PBEsol run on rhombohedral IrKS₂ (space group No. 166) finished: formation energy = -0.78 eV per atom
HISS run on trigonal AsCNbZr (space group No. 164), neutral As_C (next to 6 Nb), simulation box of 32 atoms finished: density of states within about 0.4 eV of the Fermi level = 0.211 states/eV per atom
HSE12s run on monoclinic Ga₂Se₅ (space group No. 12) finished: mean electron effective mass = 0.25 electron masses
r²SCAN run on orthorhombic AgInTe₂ (silver indium telluride) (space group No. 33), (010) facet, d_slab = 4.5 Å finished: surface energy = 0.25 J/m²
PBEsol run on tetragonal Mg₅Zn₄(100) surface (space group No. 139), d_slab = 8.7 Å finished: theoretical band gap = 0.00 eV
LDA run on tetragonal Al₂BiP (space group No. 122), Si_P, 1/8 substitution (remark: doubtful: it includes the strain energy of another functional's geometry) finished: substitution energy = 1.88 eV
optPBE-vdW run on trigonal Ga₂LaMgNi₂ (space group No. 164), neutral V_Ga, 24-atom supercell, referenced to the pure elements (remark: doubtful: it includes the strain energy of another functional's geometry) finished: formation energy = 1.98 eV
WC run on cubic titanium monoxide finished: volume = 9.5 Å³ per atom [experiment: volume 9.11 Å³/atom (diffraction)]
HSE06+D3(BJ) run on NbFeSe2 (space group P21/c) finished: density of states within about 0.4 eV of the Fermi level = 0.169 states/eV per atom, spin polarisation near the Fermi level = -20.18 %, largest spin moment on one atom = 2.900 μB
BLYP run on Y2AuSi2, (100) film, about 10 Å thick (on the ordered crystal's own axes), with La for the outermost Y finished: work function = 1.80 eV
r²SCAN run on tetragonal AgCu₆Ir (space group No. 123), neutral Cu_Ag, simulation box of 32 atoms finished: density of states within about 0.4 eV of the Fermi level = 0.566 states/eV per atom
PBEsol run on pyrite-type PdN2 (space group Pa-3), As substituting for Pd, 1 in 16 (remark: doubtful) finished: substitution energy = 1.29 eV
HSE06 run on tetragonal CaGa₂NiRu(100) surface (space group No. 119), d_slab = 4.1 Å (remark: doubtful: it includes the strain energy of another functional's geometry) finished: surface energy = 1.38 J/m²
r²SCAN run on monoclinic PSn₃Te₅Y₉ (space group No. 5), dopants far apart finished: lattice constant a = 14.42 Å, lattice constant b = 13.03 Å, lattice constant c = 12.32 Å, shortest distance between the two P atoms = 7.523 Å
PBEsol run on La3RhAl3Sn2 (space group P-62m), (10-10) surface, 12.9 Å film finished: work function = 3.08 eV
r²SCAN run on hexagonal BiC₂GeSc₄ (space group No. 187), neutral V_Ge, 32-atom supercell, referenced to the pure elements finished: formation energy = 1.41 eV
MACE-MPA-0 (machine-learned potential) run on hexagonal BaSi₂ (barium disilicide) (space group No. 191), Cr_Si, 1/24 substitution finished: substitution energy = 0.53 eV
r2SCAN+rVV10 run on cubic InMnV₆ (space group No. 200), Cu_Mn, 1/4 substitution finished: substitution energy = 0.21 eV
PBEsol run on orthorhombic BaCaNSbSr (space group No. 47) finished: shear modulus (Hill average) = 37.30 GPa, Young's modulus (Hill average) = 89.33 GPa, energy of mixing from SrCa2NSb and SrBa2NSb in the P4/mmm structure = 35.37 meV/atom, Poisson's ratio (Hill average) = 0.198, longitudinal speed of sound in a polycrystal = 4.509 km/s, transverse speed of sound in a polycrystal = 2.769 km/s
SOGGA run on triclinic BaGa₂Ni₃(100) surface (space group No. 2), d_slab = 8.2 Å finished: theoretical band gap = 0.00 eV
PBEsol run on tetragonal CaIn₄Ti₂ (space group No. 139) finished: volume = 21.5 Å³ per atom
HSE06 run on orthorhombic Al₂O₅V(010) surface (space group No. 63), d_slab = 9.3 Å (remark: doubtful: the run may have ended in a false, metastable or unconverged electronic or spin state) finished: largest spin moment on one atom = 1.229 μB
r2SCAN+rVV10 run on tetragonal CuHfP₂ (space group No. 129), Zn_Cu, 1/8 substitution finished: substitution energy = 0.86 eV
HSEsol run on tetragonal Co₃TaTi₂ (space group No. 123), Hf_Ti, 1/8 substitution (remark: doubtful: the cells may be in different spin or electronic states, so their differences needn't come from the stated change) finished: density of states within about 0.4 eV of the Fermi level = 0.382 states/eV per atom, spin polarisation near the Fermi level = 46.15 %, net spin moment of the cell = 15.2 μB, largest spin moment on one atom = 1.701 μB
rVV10 run on monoclinic BiSbSnTe₄ (space group No. 10), freestanding sheet, 1-layer (remark: doubtful) finished: hole mass (harmonic mean over directions) = 0.414 m_e
PBEsol+DMFT run on orthorhombic MnO₈Sc₂Te (space group No. 65) finished: largest lasting moment of a d shell in the paramagnet = 2.996 μB, largest instantaneous moment of a d shell = 3.189 μB
PET-MAD-S 1.6 (machine-learned potential) run on Cs3NaS2 (space group P-4m2) finished: volume = 40.8 Å³ per atom
SCAN+rVV10 run on hexagonal CCo₃CuLa (space group No. 191), B_C, 1/6 substitution (remark: doubtful: it includes the strain energy of another functional's geometry) finished: substitution energy = -0.41 eV
PBEsol run on YGe3 (space group Cmcm) finished: density of states within about 0.2 eV of the Fermi level = 0.312 states/eV per atom
HSE06 run on monoclinic Cd₂Hg₂S₅Zn (space group No. 8), neutral V_Cd (site 1 of 2), 50-atom supercell, referenced to the pure elements (remark: doubtful: it includes the strain energy of another functional's geometry) finished: formation energy = 4.91 eV
mBJ run on wurtzite zinc oxide (space group No. 186), Be_Zn, 1/18 substitution finished: theoretical widest gap near the Fermi level = 2.699 eV, theoretical gap between filled and empty levels = 2.699 eV [experiment: undoped ZnO (P63mc): band gap 3.3 eV (298 K)]
r²SCAN run on tetragonal Sc₅Se₄ (space group No. 87), P_Se, 1/12 substitution finished: density of states within about 0.4 eV of the Fermi level = 0.795 states/eV per atom